Cu₂CdSiTe₂S₂ in C2 was studied in r²SCAN+rVV10, where its volume equals 22.9 Å³/atom.
Experiment gives TlInS2 (C2/c) a band gap of 2.2 eV (indirect). Within HSE06, TlInS2 in R-3m is found to have a calculated band gap of 1.29 eV.
Within r²SCAN+rVV10, In₂Te₂Se in R3̄m is found to have a volume of 29.3 Å³/atom.
Hf₄BN₂ in Imma was studied in the RPA on the volume (on r²SCAN's orbitals), where its volume by the RPA equals 13.81 Å³ per atom.
The (110) surface plane of damiaoite (PtIn₂) was studied in r2SCAN, where its work function equals 4.42 eV.
double perovskite Sr₂NiWO₆ in I4/m was studied in r2SCAN, where its bulk modulus equals 155 GPa.
Within r2SCAN, Mg₂RhCu₃ (011̄2) in R3̄m is found to have a surface energy of 1.49 J/m2.
Within PBEsol+DMFT at 600 K with a fixed double counting, MnNi₃Ge₂ in P2₁/m (double counting: fixed, bands: pbesol, kelvin: 600) is found to have a magnetic ions' share of the states at the poorer edge of the gap by DMFT, taken as 0 if there is no gap or a wide band sets it of 0.00 %.
Ac₆PtTe₅ in C2/m was studied in vdW-DF-cx, where its energy of formation equals -1.46 eV/atom.
Within r²SCAN+DMFT at 600 K with a fixed double counting, paramagnetic, Fe₆Ga₂Al in C2/m (double counting: fixed, bands: r2scan, kelvin: 600) is found to have a paramagnet's gap by DMFT of 0.0 eV, a lasting local moment by DMFT of 1.88 μB and a largest instantaneous local moment along one axis by DMFT of 2.36 μB.
HfZr₄C₄ in I4/m was studied in r2SCAN, where its net moment equals 0.00 μB/atom.
Within r²SCAN+rVV10, K₂GeAs₂ in Ibam is found to have a net moment of 0.00 μB/atom.
As measured, Al2S3 (α, P61) has a band gap of 4.1 eV (300 K). Al₂S₃ in R3̄c was studied in HSE06, where its calculated band gap equals 3.37 eV.
Within r2SCAN, LaRu2Si in Cmcm (remark: the crystal is unstable) is found to have an energy to give off solid La of 0.36 eV per La atom.
An oxygen vacancy defect (VO) in BaZnOS in Cmcm was studied in r²SCAN+rVV10, against HSE06's band edges, where its defect's donor level, below the conduction-band bottom equals 1.87 eV and its defect's deepest level, from the nearer band edge equals 1.51 eV.
Within PBEsol+DMFT at 600 K, paramagnetic, Mn₅O₈ in C2/m is found to have a largest instantaneous local moment along one axis by DMFT of 4.83 μB and a paramagnet's largest lasting local moment along one axis by DMFT of 4.81 μB.
Lu₆Ni₂Sn (110) in Immm (no spin) was studied in r2SCAN, where its surface energy equals 1.19 J/m2.
Within HSE06, YSc(PO₄)₂ in I4̄m2 is found to have a calculated band gap of 6.28 eV.
Within r2SCAN, FeCo₅Ga₄ in R3̄m is found to have a bulk modulus of 189 GPa.
Ba3CrO6 in Cmc21 was studied in r²SCAN+U, where its shear modulus equals 16 GPa and its Young's modulus equals 41 GPa.
GaPSe2S2 in P222 was studied in HSE06, where its volume equals 34.3 Å³/atom.
Within r2SCAN, Ba₅OS₄ in R3̄m is found to have a shear modulus of 23 GPa and a Young's modulus of 58 GPa.
MnFe₂B₄ in Immm (no spin) was studied in r²SCAN+rVV10, where its energy of formation equals -0.12 eV/atom.
Within r²SCAN+rVV10, BaLa₄Cu₄FeO₁₃ in P4/m is found to have a shear modulus of 71 GPa and a Young's modulus of 184 GPa.
Pt₂Si₃ (0001) in P6₃/mmc was studied in r2SCAN, where its surface energy equals 1.29 J/m2.
La₁₂Ni₆Te in Im3̄ was studied in PBEsol+DMFT at 600 K with a fixed double counting, paramagnetic, where its paramagnet's gap by DMFT equals 0.0 eV, its mass enhancement by DMFT equals 1.00, its electronic heat capacity coefficient γ by DMFT, per formula unit equals 54.0 mJ/(mol K²), its largest instantaneous local moment along one axis by DMFT equals 1.01 μB and its paramagnet's largest lasting local moment along one axis by DMFT equals 0.00 μB.
Within r2SCAN, ScPtGa in Pnma is found to have a density of 9.93 g/cm³, an energy above competing phases of -67 meV/atom, a cohesive energy of 5.33 eV/atom and a states at Fermi level of 0.43 per eV per atom.
PbCuF₆ in P1̄ was studied in r2SCAN, where its net moment equals 0.12 μB/atom.
Zr₈Bi in Cmcm was studied in r2SCAN, where its volume equals 23.5 Å³/atom.
TiMn₂Ga₅ (001) in I4/mmm was studied in r2SCAN, where its surface energy equals 1.39 J/m2.
L10 MnPd in P4/mmm was studied in r2SCAN, where its shear modulus equals 74 GPa and its Young's modulus equals 188 GPa.
Experiment gives Tl2O3 (Ia-3) a volume of 14.62 Å³/atom (diffraction). Tl2O3 in Ia-3 was studied in r2SCAN, where its volume equals 14.9 Å³/atom.